First-principles data

Calculations on the (11-20) surface plane of CdNiSe2 [R3m] (4.1 Å thin film) with r2SCAN (remark: doubtful: it includes the strain energy of another functional's geometry) yield a γ_surf of 0.40 J/m^2.
Calculations on a neutral N vacancy defect (site 6 of 6) in InGa2Al3N6 [Cm] (supercell of 36 atoms) with PBE yield an average outward displacement of the defect's nearest neighbors of -0.010 Å and a maximum displacement of a host atom from its unrelaxed position of 0.337 Å.
Calculations on the (010) surface plane of silicon dioxide [Pna21] (10.6 Å thin film) with PBEsol yield a VBM depth below vacuum of 8.03 eV. In the lab, SiO2 (amorphous) shows an ionisation energy of 9.4 eV.
With PBE, we obtain for Ti2CSi [P21/m] a shortest interatomic distance of 2.092 Å.
Calculations on neutral interstitial Cu in HfZr3O8 [P-42m] (supercell of 24 atoms) with LDA yield a theoretical largest energy gap near the Fermi level of 2.759 eV and a theoretical highest occupied to lowest unoccupied eigenvalue gap of 0.000 eV.
Calculations on Al4Te2SeS [P3m1] with PBE+D3(BJ) yield a unit-cell edge length a of 3.860 Å and a lattice parameter c of 16.46 Å.
Calculations on the (10-10) surface plane of 2H-aluminium phosphide (6.6 Å thin film) with PBE+D3 yield a γ_surf of 0.94 J/m^2.
Calculations on WMoS2Se2 [Cm] with HSE06@PBE yield a theoretical largest energy gap near the Fermi level of 1.234 eV and a theoretical highest occupied to lowest unoccupied eigenvalue gap of 1.234 eV. In the lab, WMoS2Se2 (alloy, P63/mmc) shows an optical gap of 1.74 eV (nanostructure, UV-Vis absorbance).
Calculations on a neutral Fe vacancy defect in CsCl-type FeTi (supercell of 32 atoms) with PW91 yield an average DOS within approximately ±0.4 eV of the Fermi level of 0.413 states/eV per atom.
Calculations on Zn3GaBN4 [Cc] with PBE+D3(BJ) yield an enthalpy of formation of -0.21 eV per atom.
With PBE, we obtain for In2NAs [Pmn21] an enthalpy of formation of 0.10 eV per atom.
With HSEsol, we obtain for Mg3Zn4O7 [Cm] a theoretical largest energy gap near the Fermi level of 3.211 eV and a theoretical highest occupied to lowest unoccupied eigenvalue gap of 3.211 eV.
With PBEsol, we obtain for a substitutional P impurity at the Se site in umangite (Cu3Se2) (with 25% phosphorus) a unit-cell edge length a of 6.224 Å, a lattice parameter c of 4.224 Å and a mean distance between the dopant and its 6 nearest neighbours of 2.325 Å.
With GLLB-SC, we obtain for Zn3CdCl8 [R-3m] (remark: doubtful) a direction-averaged hole mass mh (harmonic mean) of 1.619 m₀.
Calculations on a neutral W-on-Mo antisite defect (site 2 of 2) in WMo4C5 [Amm2] (supercell of 30 atoms) with PBEsol yield an average DOS within approximately ±0.4 eV of the Fermi level of 0.204 states/eV per atom.
Calculations on B12P6As3BiSb2 [Pm] with r2SCAN yield an enthalpy of formation of -0.05 eV per atom.
With PW91, we obtain for the (110) surface of Mo [Im-3m] (8.9 Å film) a theoretical Eg of 0.00 eV. Experiment gives bulk Mo (Im-3m) a band gap of 0 eV (a metal, no gap).
With PBE, we obtain for Au3CuSn4 [C2/m] an enthalpy of formation of -0.15 eV per atom.
With LDA, we obtain for the (001) surface of Na4OBr2 [I4/mmm] (7.3 Å film) a γ_surf of 0.22 J/m^2.
Calculations on the (010) surface plane of YCoC2 [Amm2] (9.0 Å thin film) with PBE yield a theoretical Eg of 0.00 eV.
With HSE06@PBE, we obtain for the (11-20) surface plane of PbMgSe2 [R-3m] (8.1 Å thin film) a CBM depth below vacuum of 3.17 eV.
With PBE+D3, we obtain for a neutral Te vacancy defect (site 4 of 6) in MgCd3Zn2Te6 [P3m1] (36-site supercell, all Δμ = 0 relative to the elemental phases) (remark: doubtful: it includes the strain energy of another functional's geometry) a ΔEf of 1.87 eV.
With PBEsol, we obtain for a neutral N vacancy defect in rock-salt zirconium mononitride (supercell of 32 atoms) an average DOS within approximately ±0.4 eV of the Fermi level of 0.349 states/eV per atom.
With LDA, we obtain for Pb3Si3N8 [C2] (remark: doubtful: it includes the strain energy of another functional's geometry) an enthalpy of formation of -0.15 eV per atom.
With LDA, we obtain for NaNbO3 [R3c] a theoretical Eg of 2.55 eV. In experiments on NaNbO3 (Pbcm), the band gap is 3.4 eV (photoconductivity).
Calculations on the (11-20) surface plane of 15R-zinc(II) sulfide (7.7 Å thin film) with PET-OMAD-S (machine-learned potential) yield a γ_surf of 0.48 J/m^2.
Calculations on a two-dimensional structure of InGaS2 [P63mc] (2-layer) with r2SCAN+D3(BJ) (remark: doubtful) yield a CBM depth below vacuum of 4.78 eV.
With r2SCAN+rVV10, we obtain for a two-dimensional structure of ReSSe [P-3m1] (3-layer) an average DOS within approximately ±0.2 eV of the Fermi level of 0.606 states/eV per atom.
With PBE, we obtain for the (001) surface plane of NbW2Si6 [C2/m] (18.1 Å thin film) a γ_surf of 2.51 J/m^2.
Calculations on a two-dimensional structure of pyrochroite H2MnO2 [P-3m1] (1-layer slab) with rev-vdW-DF2 (remark: not the ground state) yield a thickness t measured between outermost atomic centres of 4.081 Å and a unit-cell edge length a of 3.305 Å.
Calculations on neutral interstitial H in thorium oxyselenide [P4/nmm] (supercell of 24 atoms) with LDA yield a theoretical largest energy gap near the Fermi level of 0.770 eV and a theoretical highest occupied to lowest unoccupied eigenvalue gap of 0.000 eV. When undoped ThOSe (P4/nmm) is measured, the band gap is 1.65 eV (single crystal, single-crystal optical absorption).
Calculations on the (001) surface plane of Ta2NbC3 [I4/mmm] (13.3 Å thin film) with SevenNet-0 (machine-learned potential) yield a γ_surf of 1.71 J/m^2.